- ReCsO<sub>4</sub> (Pnma): r²SCAN V/N 20.6 Å³ per atom
- CrInCl<sub>3</sub> (Cc): r²SCAN+U+rVV10 calculated E<sub>gap</sub> 0.86 eV
- KSbP2S6 (P21): r²SCAN+rVV10 V/N 24.4 Å³ per atom [measured: volume = 24.63 Å³/atom (293 K, diffraction)]
- BaPdPtZn3 (P-6m2): a learned potential, which relaxed it where DFT didn't equilibrium volume predicted by a machine-learned interatomic potential 19.30 Å³ per atom, MLIP formation energy of the MLIP-relaxed structure -0.540 eV/atom, energy above hull after MLIP-only relaxation 40 meV/atom